DFT results

tetragonal Sr2FeO3Cl (P4/nmm), ε_[110] = +1.5%, uniaxial by DFT-PBEsol → lattice constant a 3.904 Å, lattice constant c 14.20 Å, density 4.827 g/cm³, mean distance to the nearest neighbour 2.243 Å, shortest distance from Fe to its first shell of neighbours 1.898 Å, longest distance from Fe to its first shell of neighbours 1.975 Å; vs observed: unstrained Sr2FeO3Cl (P4/nmm): a = 3.92, c = 14.297 Å
hexagonal Sr6GaN5 (P6_3/mcm), under biaxial strain of +1% in the (0001) plane by DFT-PBEsol → lattice constant a 6.697 Å, lattice constant c 12.85 Å, density 4.430 g/cm³, mean distance to the nearest neighbour 2.353 Å, shortest distance from Sr to its first shell of neighbours 2.579 Å, longest distance from Sr to its first shell of neighbours 2.622 Å; vs observed: unstrained Sr6GaN5 (P63/mcm): a = 6.667, c = 13 Å (173 K, diffraction)
rhombohedral ordered ScGa0.5Al0.5O3 (R3) by DFT-PBEsol → lattice constant a 5.123 Å, lattice constant c 13.47 Å, density 4.600 g/cm³, mean distance to the nearest neighbour 1.938 Å, shortest distance from Al to its first shell of neighbours 1.881 Å, longest distance from Al to its first shell of neighbours 1.983 Å
Zr2Ti2Ge3Si5 (C2) by DFT-r2SCAN → lattice constant a 8.857 Å, lattice constant b 8.629 Å, lattice constant c 5.021 Å, density 5.509 g/cm³, mean distance to the nearest neighbour 2.619 Å, β of the conventional cell 90.06 °
tetragonal WTi2 (I4/mmm), under biaxial strain of +0.75% in the (001) plane by DFT-PBEsol → lattice constant a 3.215 Å, lattice constant c 9.350 Å, density 9.606 g/cm³, mean distance to the nearest neighbour 2.695 Å, shortest distance from W to its first shell of neighbours 2.695 Å, longest distance from W to its first shell of neighbours 2.695 Å
monoclinic ordered SnSe1.25S0.75 (Cm), ε_[001] = +1.5%, uniaxial by PBE+D3(BJ) → lattice constant a 13.05 Å, lattice constant b 7.542 Å, lattice constant c 6.039 Å, density 5.398 g/cm³, mean distance to the nearest neighbour 2.652 Å, shortest distance from S to its first shell of neighbours 2.603 Å
monoclinic HfSn2SiO8 (C2/m) by DFT-PBE → lattice constant a 9.241 Å, lattice constant b 6.238 Å, lattice constant c 4.733 Å, density 6.962 g/cm³, mean distance to the nearest neighbour 1.922 Å, β of the conventional cell 90.52 °
monoclinic ordered Mg0.5Zn0.5O (Cm), 12 GPa by DFT-PBEsol → lattice constant a 11.25 Å, lattice constant b 3.219 Å, lattice constant c 5.501 Å, density 4.629 g/cm³, mean distance to the nearest neighbour 1.915 Å
orthorhombic hafnium germanate (HfGeO4) (Cmmm), under biaxial strain of +2% in the (001) plane by DFT (LDA) → lattice constant a 6.583 Å, lattice constant b 6.707 Å, lattice constant c 2.987 Å, density 7.935 g/cm³, mean distance to the nearest neighbour 1.942 Å, shortest distance from O to its first shell of neighbours 1.915 Å
Cd6S3Se2Te (P3m1), -1.5% biaxial strain in the (0001) plane by DFT-PBE → lattice constant a 4.259 Å, lattice constant c 21.51 Å, density 5.190 g/cm³, mean distance to the nearest neighbour 2.604 Å, shortest distance from Se to its first shell of neighbours 2.646 Å, longest distance from Se to its first shell of neighbours 2.681 Å
monoclinic PdNi3 (C2/m), ε_[001] = +1.6%, uniaxial by DFT-PBE → lattice constant a 8.104 Å, lattice constant b 3.628 Å, lattice constant c 7.422 Å, density 9.653 g/cm³, mean distance to the nearest neighbour 2.505 Å, shortest distance from Pd to its first shell of neighbours 2.550 Å
trigonal Y2LuScO6 (P3m1), 20% unlike-species pairs, P3m1 ordering by DFT-PBE → lattice constant a 3.584 Å, lattice constant c 11.58 Å, density 6.366 g/cm³, mean distance to the nearest neighbour 2.219 Å
monoclinic LaCN2Cl (P2_1/m) by DFT-PBEsol → lattice constant a 5.308 Å, lattice constant b 3.985 Å, lattice constant c 7.464 Å, density 4.589 g/cm³, mean distance to the nearest neighbour 1.844 Å, β of the conventional cell 100.7 °; vs observed: a = 5.33, b = 4.03, c = 7.545 Å (single crystal, 293 K, single-crystal X-ray diffraction, on the paper's own axes)
trigonal ordered In0.5Ga0.5Sb (P3m1) by DFT-PBEsol → lattice constant a 4.444 Å, lattice constant c 7.337 Å, density 5.665 g/cm³, mean distance to the nearest neighbour 2.694 Å, shortest distance from In to its first shell of neighbours 2.768 Å, longest distance from In to its first shell of neighbours 2.813 Å
trigonal copper gallium oxide (CuGaO2) (P3m1) by DFT-PBEsol → lattice constant a 3.178 Å, lattice constant c 5.420 Å, density 5.789 g/cm³, mean distance to the nearest neighbour 1.898 Å; vs observed: CuGaO2 (R-3m): density = 6.034 g/cm³ (X-ray)
monoclinic Al3B4N7 (Cm), 8 GPa by r²SCAN+rVV10 → lattice constant a 7.277 Å, lattice constant b 5.700 Å, lattice constant c 7.198 Å, density 2.828 g/cm³, mean distance to the nearest neighbour 1.507 Å, shortest distance from N to its first shell of neighbours 1.401 Å
Au3Ag3Sn2 (Pmm2), +1.6% uniaxial strain along [010] by DFT-PBEsol → lattice constant a 3.013 Å, lattice constant b 9.548 Å, lattice constant c 5.277 Å, density 12.60 g/cm³, mean distance to the nearest neighbour 2.897 Å, shortest distance from Ag to its first shell of neighbours 2.847 Å
Rb2K4MnBi5 (Pmmn) by DFT-PBE → lattice constant a 5.649 Å, lattice constant b 15.88 Å, lattice constant c 11.86 Å
trigonal GaAlNP (P3m1), under biaxial strain of +2% in the (0001) plane by DFT-PBEsol → lattice constant a 3.526 Å, lattice constant c 5.744 Å, density 3.804 g/cm³, mean distance to the nearest neighbour 2.071 Å, shortest distance from P to its first shell of neighbours 2.252 Å, longest distance from P to its first shell of neighbours 2.380 Å
alpha-Ga2O3 (R-3c), at 3 GPa by DFT-PBE → lattice constant a 5.034 Å, lattice constant c 13.54 Å, density 6.288 g/cm³, mean distance to the nearest neighbour 1.941 Å, shortest distance from Ga to its first shell of neighbours 1.941 Å, longest distance from Ga to its first shell of neighbours 2.094 Å; vs observed: Ga2O3 (corundum, R-3c) at ambient pressure: a = 4.982, c = 13.439 Å, density = 6.44 g/cm³ (calculated from unit cell)
orthorhombic Sc3RuC4 (Immm), under biaxial strain of -1% in the (001) plane by DFT-PBEsol → lattice constant a 3.250 Å, lattice constant b 4.420 Å, lattice constant c 12.34 Å, density 5.321 g/cm³, mean distance to the nearest neighbour 1.867 Å, shortest distance from C to its first shell of neighbours 1.424 Å; vs observed: Sc3RuC4 (Immm): a = 3.311, b = 4.489, c = 12.385 Å (293 K, diffraction, on the paper's own axes)
monoclinic TaCrP8 (C2), under biaxial strain of -1% in the (001) plane by DFT-PBEsol → lattice constant a 5.213 Å, lattice constant b 10.90 Å, lattice constant c 5.820 Å, density 5.152 g/cm³, mean distance to the nearest neighbour 2.217 Å, shortest distance from P to its first shell of neighbours 2.162 Å
Ga4SeS3 (P3m1), at 1 GPa by PBE+D3(BJ) → lattice constant a 3.612 Å, lattice constant c 15.25 Å, density 4.375 g/cm³, mean distance to the nearest neighbour 2.366 Å, shortest distance from Ga to its first shell of neighbours 2.343 Å, longest distance from Ga to its first shell of neighbours 2.437 Å
rhombohedral Ba2HgB2O6 (R-3m) by DFT-r2SCAN → lattice constant a 5.479 Å, lattice constant c 17.90 Å, density 6.344 g/cm³, mean distance to the nearest neighbour 1.732 Å
triclinic Se5S (P1), ε_[001] = +2%, uniaxial by r²SCAN+D3(BJ) (remark: doubtful) → lattice constant a 4.241 Å
trigonal Mg2CdPAs (P3m1) by DFT-PBE → lattice constant a 4.246 Å, lattice constant c 6.799 Å, density 4.176 g/cm³, mean distance to the nearest neighbour 2.685 Å, shortest distance from Cd to its first shell of neighbours 2.683 Å, longest distance from Cd to its first shell of neighbours 2.696 Å
monoclinic Bi2Sb4SeTe8 (Cm), under biaxial strain of +3% in the (100) plane by r²SCAN+D3(BJ) → lattice constant a 22.01 Å, lattice constant b 4.420 Å, lattice constant c 11.77 Å, density 6.560 g/cm³, mean distance to the nearest neighbour 2.997 Å, shortest distance from Sb to its first shell of neighbours 2.726 Å
Zr3Nb2C5 (I4/mmm), at 5 GPa by DFT-PBE → lattice constant a 3.247 Å, lattice constant c 22.86 Å, density 7.159 g/cm³, mean distance to the nearest neighbour 2.257 Å, shortest distance from C to its first shell of neighbours 2.228 Å, longest distance from C to its first shell of neighbours 2.371 Å
tetragonal FeCo2PtNi4 (P-4m2) by DFT-PBEsol → lattice constant a 3.566 Å, lattice constant c 7.048 Å, density 11.18 g/cm³, mean distance to the nearest neighbour 2.475 Å
hexagonal Fe2Se3O9 (P6_3/m), ε_[0001] = -1.5%, uniaxial by DFT-r2SCAN (remark: not the ground state) → lattice constant a 7.928 Å, lattice constant c 7.236 Å, density 4.154 g/cm³, mean distance to the nearest neighbour 1.737 Å, shortest distance from Se to its first shell of neighbours 1.696 Å, longest distance from Se to its first shell of neighbours 1.734 Å; vs observed: unstrained Fe2Se3O9 (P63/m): a = 7.872, c = 7.326 Å (293 K, diffraction)
tetragonal scandium tantalate (ScTaO4) (P-4m2) by DFT-PBE → lattice constant a 3.516 Å, lattice constant c 5.228 Å, density 7.448 g/cm³, mean distance to the nearest neighbour 2.024 Å
trigonal HgMg2SeTe2 (P3m1), under biaxial strain of +2.4% in the (0001) plane by DFT-PBEsol → lattice constant a 4.581 Å, lattice constant c 10.61 Å, density 5.023 g/cm³, mean distance to the nearest neighbour 2.710 Å, shortest distance from Hg to its first shell of neighbours 2.810 Å, longest distance from Hg to its first shell of neighbours 2.827 Å